[optPBE-vdW] ordered Hg₀.₅Cd₀.₅Se₀.₅Te₀.₅ (space group No. 24): volume = 34 Å³/atom
[DFT-PBEsol] ordered Mg₀.₅Zn₀.₅CN₂ (space group No. 166), (2+2) SL: volume = 11 Å³/atom
[DFT-HSE06] Ti₂VC₃ (space group No. 71): volume = 9 Å³/atom
[DFT-r2SCAN] Ge5Si3 (space group Cm), -1% biaxial strain in the (010) plane: volume = 21 Å³/atom
[PET-OMat-S (machine-learned potential)] Ba₂Al₃Sn (space group No. 25): volume = 32 Å³/atom
[rVV10] ordered HfS₀.₅Se₀.₅Te (space group No. 156): volume = 28 Å³/atom
[BEEF-vdW] CdCN₂ (space group No. 12): volume = 14 Å³/atom; vs experimental value: CdCN2 (R-3m): volume 13.10 Å³/atom (diffraction)
[DFT-PBEsol] Ca2YSe3 (space group C2/m): volume = 24 Å³/atom
[DFT-PBEsol] FeNi₄ (space group No. 71), ε_biax = +3% in the (100) plane: volume = 11 Å³/atom
[DFT-r2SCAN] ordered MnAs₁.₅P₂.₅ (space group No. 1): volume = 16 Å³/atom
[optB88-vdW] PtAgCu₂ (space group No. 65): volume = 14 Å³/atom
[DFT-PBEsol] Li₂PbTe₃ (space group No. 44): volume = 32 Å³/atom
[DFT-r2SCAN] MgZn₂O₃ (space group No. 156), ε_biax = +2% in the (0001) plane: volume = 12 Å³/atom
[DFT-r2SCAN] NbAu₄ (space group No. 87), uniaxial [001] strain of -0.8%: volume = 17 Å³/atom
[DFT-PBEsol] ordered Ga₀.₅Al₀.₅N (space group No. 115), P = 7.5 GPa: volume = 11 Å³/atom
[HISS+SOC] AlBNAs (space group No. 25): volume = 12 Å³/atom